First-principles data

| compound | symmetry | system | theory | remark | result | observed |
|---|---|---|---|---|---|---|
| trigonal AuAgPd2In2 | P3m1 | +2% biaxial strain in the (0001) plane | r2SCAN | doubtful | strain energy 10.55 meV/atom | - |
| orthorhombic MnAl6 | Cmcm | -0.75% uniaxial strain along [001] | r2SCAN | - | maximum first-shell Mn–neighbour separation r_max 2.618 angstrom; average Poisson strain 0.190 % | - |
| trigonal ytterbium oxysulfide | P-3m1 | at 6 GPa | r2SCAN+rVV10 | - | V/N 15 Å^3/atom | - |
| hexagonal LaAuPb | P63mc | +2.25% shear strain between [1-100] and [0001] | PBEsol+D3(BJ) | - | calculated E_gap 0.0 eV | - |
| monoclinic AgAuS | P21/m | - | HSE06+D3 | - | V/N 23 Å^3/atom | - |
| Mo2B | P-31m | - | HSE06 | - | calculated E_gap 0.0 eV | Mo2B (I4/mcm): band gap 0 eV (a metal, no gap) |
| trigonal Cd2SnSSe2 | P-3m1 | - | AM05 | without LO-TO splitting | highest-frequency Γ mode without LO–TO splitting 211 cm⁻¹ | - |
| brownmillerite Sr2In2O5 | - | -1.5% uniaxial strain along [010] | TASK | - | calculated minimum direct band gap 2.436 eV | - |
| orthorhombic MnFe3Co2Pt4 | Pmm2 | on the lattice of MnFe3Co2Ni4 | HSE06 | - | net magnetic moment μ 1.9 Bohr magnetons per atom | - |
| HfZr2VTe8 | C2/m | - | r2SCAN+rVV10 | - | net magnetic moment μ 0.1 Bohr magnetons per atom | - |
| tetragonal Al4P3Bi | I-42m | - | PBEsol | - | compression modulus 73 GPa | - |
| tetragonal ZnCd2HgS4 | I-42m | - | HSE06 | - | calculated minimum direct band gap 1.863 eV; median optical transition energy 6.878 eV | - |
| tetragonal MoCuAl2 | P4/mmm | -2.4% biaxial strain in the (100) plane | LDA | - | calculated E_gap 0.0 eV | - |
| tetragonal CoPd4Al5 | P4/mmm | - | MS-B86bl | - | N(E) within ~0.2 eV of E_F 0.308 states/eV per atom; spin polarization around the Fermi energy 3.74 %; largest local spin magnetic moment μ_spin 0.901 Bohr magnetons | - |
| monoclinic In2MnHf2S6 | C2/m | - | HLE16 | - | largest local spin magnetic moment μ_spin 4.527 Bohr magnetons | - |
| trirutile cobalt tantalate | - | - | PBEsol | - | V/N 11 Å^3/atom | volume 11.43 Å³/atom (diffraction) |
| rhombohedral NbSnPtTe6 | R3 | - | r2SCAN+rVV10 | - | N(E) within ~0.2 eV of E_F 0.436 states/eV per atom | - |
| trigonal InAl3SbAs3 | P3m1 | +1% biaxial strain in the (0001) plane | HSE06 | - | calculated E_gap 1.1 eV | - |
| Ca3TaO6 | C2/m | - | r2SCAN | - | V/N 14 Å^3/atom | - |
| MgHg3S2Se2 | R3m | - | PBEsol+D3(BJ) | - | enthalpy of formation -0.5 eV atom⁻¹ | - |
| rhombohedral NiB4 | R-3m | +1.6% biaxial strain in the (0001) plane | OFR2 | - | N(E) within ~0.2 eV of E_F 0.181 states/eV per atom; strain energy 4.557 meV/atom; average in-plane stress (tensile positive) 6.350 GPa | - |
| LiFeO2 | I41/amd | - | WC | - | calculated E_gap 0.0 eV | - |
| monoclinic Ag2AuSb4 | C2/m | +0.5% biaxial strain in the (001) plane | TM | - | N(E) within ~0.2 eV of E_F 0.511 states/eV per atom | - |
| Fe2PdPtTe8 | C2/m | - | r2SCAN | doubtful: the run may have ended in a false, metastable or unconverged electronic or spin state | N(E) within ~0.4 eV of E_F 0.538 states/eV per atom; spin polarization around the Fermi energy -28.08 %; largest local spin magnetic moment μ_spin 1.781 Bohr magnetons | - |
| BaPbSc4O8 | Pm | - | r2SCAN | - | hole conductivity effective mass (directional harmonic mean) 2.158 m0 | - |
| orthorhombic WRh | Pmma | - | r2SCAN+SOC | - | enthalpy of formation -0.1 eV atom⁻¹ | - |
| tetragonal TiVO4 | I-4m2 | -1.5% biaxial strain in the (001) plane | r2SCAN | - | V/N 11 Å^3/atom | - |
| monoclinic Rh6PdCu | C2/m | -0.75% biaxial strain in the (001) plane | r2SCAN | - | V/N 14 Å^3/atom | - |
| tetragonal In4As3Sb | P-4m2 | - | HSE06 | - | calculated minimum direct band gap 0.222 eV | - |
| hexagonal Ba2SrI6 | P-62m | -0.8% uniaxial strain along [11-20] | PET-OMat-S (machine-learned potential) | - | V/N 42 Å^3/atom | - |
| LaSc5SiSe3S2 | Cm | - | TM | - | calculated E_gap 0.0 eV | - |
| CrAs2Se6 | R3 | - | LDA | - | N(E) within ~0.2 eV of E_F 0.600 states/eV per atom; largest local spin magnetic moment μ_spin 2.684 Bohr magnetons | - |